Computed values

Task: estimate the r2SCAN+D3(BJ)-ATM result for Pd_Au (12-fold site) in Au4AgCu2 (Pbam) (1/16 substitution).
Answer: substitution energy -0.20 eV

Q: What does r2SCAN+rVV10 give for V_Hf× (site 4 of 4) in Hf4S5Te3 (Pm) (supercell size: 24 atoms, reference: pure elements) (remark: doubtful: it includes the strain energy of another functional's geometry)?
A: The energy of formation is 5.26 eV.

Q: What does DFT-HSE06 give for CoRuPt2Ni3 (Imm2) (remark: doubtful: the cell isn't fully relaxed)?
A: The average DOS within approximately ±0.4 eV of the Fermi level is 0.376 states/eV per atom, the DOS spin polarization near E_F is -27.96 %, the largest local magnetic moment (spin contribution) is 2.389 μB and the mixing energy relative to CoPt3Ni3 and CoRu3Ni3 in the Imm2 structure is 0.452 meV/atom.

Q: What does MS-PBEl give for AgCu2AsS4 (Pmn21) (remark: doubtful: it includes the strain energy of another functional's geometry)?
A: The formation energy is -0.07 eV atom⁻¹.

Task: estimate the DFT-r2SCAN result for Sr substituting for K in K2HfTaO6 (Fm-3m) (1 in 8).
Answer: cell length a 8.134 Å, doped-site bond distance d_avg, averaged over the 12 nearest neighbours 2.808 Å and relative change in mean atomic volume -0.264 %

Q: What does DFT-HSE06 give for V_Cu× in MgCu2Zn10 (P-1) (26-site supercell)?
A: The average DOS within approximately ±0.4 eV of the Fermi level is 0.260 states/eV per atom.

Task: estimate the DFT-PBEsol result for a LiGaPb2O6(10-10) slab (P-31m) (thickness t = 18.7 Å).
Answer: specific surface energy 1.21 J/m²

Q: What does DFT (LDA) give for In2GaAlAs4 (Amm2) (remark: doubtful: it includes the strain energy of another functional's geometry)?
A: The formation energy is -0.28 eV atom⁻¹.

Q: What does MS-PBEl give for V_Hf× in HfZr3Sb2P2 (P3m1) (32-site supercell)?
A: The average DOS within approximately ±0.4 eV of the Fermi level is 0.449 states/eV per atom.

Q: What does DFT-r2SCAN give for Au_Ru in CsCl-type TiRu (1/16 substitution)?
A: The average DOS within approximately ±0.4 eV of the Fermi level is 0.400 states/eV per atom.

Q: What does AM05 give for a Tl5Br4I(1 0 0) slab (C2/m) (thickness t = 20.3 Å)?
A: The valence band maximum below the vacuum level is 5.18 eV.

Q: What does DFT-r2SCAN give for In substituting for Ga in RbGaH2 (Pnma) (1 in 16)?
A: The cell length a is 7.499 Å, the b is 4.517 Å, the lattice constant c is 9.482 Å, the doped-site bond distance d_avg, averaged over the 2 nearest neighbours is 1.852 Å and the relative change in mean atomic volume is 1.139 %.

Q: What does HISS give for a Sn2GeSe3(11-20) slab (P3m1) (thickness t = 6.2 Å)?
A: The valence band maximum below the vacuum level is 5.06 eV.

Task: estimate the TPSSh result for Ba8Sb4OH2 (I4/mmm).
Answer: calculated widest gap in the density of states around E_F 1.145 eV and calculated highest occupied to lowest unoccupied eigenvalue gap 1.145 eV

Task: estimate the SOGGA result for the (111) surface of YbPt3 (Pm-3m) (4.7 Å film) (remark: doubtful: it includes the strain energy of another functional's geometry).
Answer: specific surface energy 1.69 J/m²

Task: estimate the DFT-PBEsol result for the (010) surface of CoPdAu2Sn4 (C2/m) (10.3 Å film).
Answer: average DOS within approximately ±0.2 eV of the Fermi level 0.639 states/eV per atom

Q: What does DFT-HSE06 give for V_C× in MgY2ScC (P4/mmm) (30-site supercell)?
A: The average DOS within approximately ±0.4 eV of the Fermi level is 0.583 states/eV per atom.

Q: What does DFT-HSE06 give for a LiTlHgTe2(0 0 1) slab (C2/m) (thickness t = 9.1 Å)?
A: The average nearest-neighbour interatomic distance is 2.910 Å, the distance between the top and bottom atomic planes of the slab is 6.546 Å and the minimum distance between any two atoms is 2.801 Å.

Task: estimate the MACE-MPA-0 (machine-learned potential) result for a Na2AgAuTe2(11-20) slab (P-6m2) (thickness t = 9.3 Å).
Answer: specific surface energy 0.23 J/m²

Q: What does DFT-r2SCAN give for Ba_Pb× in BaPbCl4 (P4/mmm) (supercell size: 24 atoms, reference: pure elements)?
A: The energy of formation is -4.70 eV.

Task: estimate the DFT-r2SCAN result for Mn_Pt× (4-fold site) in Y2MnPt3Al4 (P-4m2) (30-site supercell).
Answer: average outward breathing displacement of the defect's nearest neighbours 0.062 Å and maximum host-atom displacement 0.074 Å

Q: What does vdW-DF-C09 give for V_N× in Zr4N (Pm-3m) (40-site supercell)?
A: The average DOS within approximately ±0.4 eV of the Fermi level is 0.912 states/eV per atom.

Q: What does r2SCAN+D3(BJ) give for a sheet of Bi2O2ClBr (P4mm) (layer count 1)?
A: The cleavage energy E_cl is 0.36 J/m².

Task: estimate the TPSS result for Fe2Ru3Co4Ni (Pm).
Answer: magnetic moment per atom 1.08 μB/atom

Q: What does DFT-HSE06 give for AgAlSe2 (P42/m)?
A: The calculated band gap is 3.58 eV.
In the lab, AgAlSe2 (I-42d) shows a band gap of 2.55 eV.

Task: estimate the DFT-HSE06 result for TaIrCuNi3 (R3m).
Answer: calculated band gap 0.00 eV

Q: What does DFT-r2SCAN give for FrCsAu6Se4 (C2/m)?
A: The polycrystalline shear wave velocity is 0.804 km s⁻¹ and the Θ_D (elastic) is 84.57 K.

Q: What does PET-OMat-S (machine-learned potential) give for V_Al× in PtCuAl (P-3m1) (supercell size: 36 atoms, reference: pure elements)?
A: The energy of formation is 2.27 eV.

Q: What does DFT-r2SCAN give for Cd8Se3Te5 (Cm)?
A: The cell length a is 9.047 Å, the b is 18.09 Å and the lattice constant c is 7.830 Å.

Q: What does DFT (LDA) give for an AgInBi(1 0 0) slab (Immm) (thickness t = 8.3 Å)?
A: The workfunction is 4.22 eV.

Q: What does HISS give for CoC4N2H8O4 (C2/m)?
A: The largest local magnetic moment (spin contribution) is 2.731 μB.

Task: estimate the DFT-PBEsol result for Ga_Rh× (8-fold site) in CrRh4Ga3 (R-3m) (32-site supercell).
Answer: average DOS within approximately ±0.4 eV of the Fermi level 0.590 states/eV per atom, DOS spin polarization near E_F 39.57 %, net spin magnetic moment per cell 12.92 μB and largest local magnetic moment (spin contribution) 2.787 μB